Computed values

r2SCAN+U predicts that FePO4 in Cmcm has a bulk elastic modulus of 111 GPa. Experimentally, it has a bulk modulus of 104 GPa (high-pressure neutron powder diffraction).